First-principles data

Formula & Symmetry & System & lab value & Functional & Remark & Result \\
\hline
Ni$_5$Ge & C2/m & - & - & MACE-MPA-0 (machine-learned potential) & - & volume 11 Å³ per atom \\
SnAlRu$_3$Y & P6$_3$/mmc & (0001) in-plane biaxial strain of +2.4% & - & DFT (PBEsol) & - & volume 18 Å³ per atom \\
Re$_4$Cr$_3$ & I4/mmm & - & - & DFT (PBEsol) & - & volume 13 Å³ per atom \\
Ga$_2$Mo$_3$ & P4/mbm & - & - & SOGGA11 & - & volume 15 Å³ per atom \\
D022 VAl3 & I4/mmm & - & - & HSE06 hybrid DFT & - & DOS near E$_F$ (about ±0.2 eV) 0.137 states/eV per atom \\
Y2TeS & R3m & - & - & DFT (PBEsol) & - & E$_{form}$ -1.8 eV/atom \\
C$_6$H$_{18}$B$_3$Cl$_6$N$_3$Ge$_3$ & R3c & - & - & r2SCAN+D3(BJ) & - & theoretical smallest valence-to-conduction band gap at the same k-point 5.242 eV \\
Al$_5$CuAg$_2$ & Cmmm & (010) in-plane biaxial strain of -2.25% & - & r2SCAN meta-GGA & - & unit-cell parameter a 5.437 Å; b lattice parameter 16.09 Å; length of lattice vector c 2.771 Å; mass density 5.672 g cm⁻³; average nearest-neighbor distance 2.697 Å; smallest first-neighbour distance of aluminum 2.679 Å \\
ZnInAgGeTe$_4$ & I-4 & - & - & BEEF-vdW & - & theoretical smallest valence-to-conduction band gap at the same k-point 1.282 eV \\
NbScCa$_2$O$_6$ & Fm-3m & in the unit cell of Sr$_2$ScNbO$_6$ & - & r2SCAN meta-GGA & - & theoretical energy gap 3.2 eV \\
ZnMgO$_2$ & C2/m & P = 16 GPa & - & rigid-ion Morse (force field) & - & volume 9 Å³ per atom \\
InAl$_2$Co$_5$ & Cmmm & - & - & r2SCAN meta-GGA & - & mass density 7.778 g cm⁻³; average nearest-neighbor distance 2.472 Å; unit-cell parameter a 5.848 Å; b lattice parameter 8.278 Å; length of lattice vector c 4.088 Å; average distance from the Co site to its 12 nearest neighbors 2.639 Å \\
Ga$_2$ZnY$_9$ & Cmmm & - & - & DFT (PBEsol) & - & DOS near E$_F$ (about ±0.4 eV) 1.183 states/eV per atom \\
C8H7Cl4N2O2 & P21/m & - & volume 11.99 Å³/atom (100 K, diffraction) & HSE06+D3(BJ) & - & volume 12 Å³ per atom \\
La2FeCoO6 & R-3 & -1.5% uniaxial strain along [0001] & - & BLYP & - & theoretical energy gap 0.3 eV \\
Cu$_2$Pd$_5$Sb & I4/mmm & - & - & DFT (PBEsol) & - & unit-cell parameter a 4.035 Å; length of lattice vector c 14.11 Å; mass density 11.29 g cm⁻³; average nearest-neighbor distance 2.626 Å \\
C$_{22}$H$_{12}$S$_2$ & P2$_1$ & P = 6 GPa & - & r2SCAN+D4 & - & theoretical smallest valence-to-conduction band gap at the same k-point 1.256 eV \\
Cd$_3$SbBr$_3$ & Pm-3m & - & - & N12 & - & DOS near E$_F$ (about ±0.2 eV) 0.167 states/eV per atom \\
Ag$_4$Au$_5$Sb & P3m1 & P = 8 GPa & - & r2SCAN meta-GGA & - & DOS near E$_F$ (about ±0.2 eV) 0.244 states/eV per atom \\
KCoSe2 & C2/c & - & - & PET-OMat-S (machine-learned potential) & not the ground state & volume 27 Å³ per atom \\
PtNi$_3$Cr$_6$ & Amm2 & P = 8 GPa & - & SG4 & - & DOS near E$_F$ (about ±0.2 eV) 1.205 states/eV per atom \\
BiIn$_2$Cu$_3$ & Amm2 & P = 5 GPa & - & PBEsol+D3(BJ) & - & theoretical energy gap 0.0 eV \\
Sn$_5$CuSb$_4$ & I4/mmm & - & - & r2SCAN meta-GGA & - & volume 27 Å³ per atom \\
Ag$_6$Co & R-3m & - & - & DFT (PBEsol) & - & theoretical energy gap 0.0 eV \\
CdMnPbF$_6$ & P312 & in the unit cell of PbMnZnF$_6$ & - & rSCAN & - & net spin moment 0.6 Bohr magnetons per atom \\
ZrCoSi3 & Cmmm & - & - & HSE03 & - & DOS near E$_F$ (about ±0.2 eV) 0.244 states/eV per atom \\
AlInBaO$_4$ & I4mm & - & - & RPA@r2SCAN & doubtful: it includes the strain energy of another functional's geometry & E$_{form}$ -2.5 eV/atom \\
InAuNi$_2$ & Pm-3m & - & - & DFT (PBEsol) & - & theoretical energy gap 0.0 eV \\
MgSc2Ni & P4/mmm & - & - & HSEsol & - & DOS near E$_F$ (about ±0.2 eV) 0.499 states/eV per atom; ⟨v$_F$⟩ 6.574 10⁵ m/s \\
SO$_3$ & P2$_1$/c & +1% uniaxial deformation along [001] & - & rev-vdW-DF2 & - & hole effective mass m$_h$* harmonically averaged over directions 3.723 m_0; E$_{strain}$ -0.110 meV per atom; σ$_{uniaxial}$ (tensile > 0) 0.194 GPa \\
SmMn2Sn2 & I4/mmm & - & - & SCAN+rVV10 & doubtful: it includes the strain energy of another functional's geometry & E$_{form}$ -0.4 eV/atom \\
AuW$_3$ & Pm-3n & +1.6% uniaxial deformation along [111] & - & SevenNet-l3i5 (machine-learned potential) & - & E$_{strain}$ 1.271 meV per atom; σ$_{uniaxial}$ (tensile > 0) 1.556 GPa \\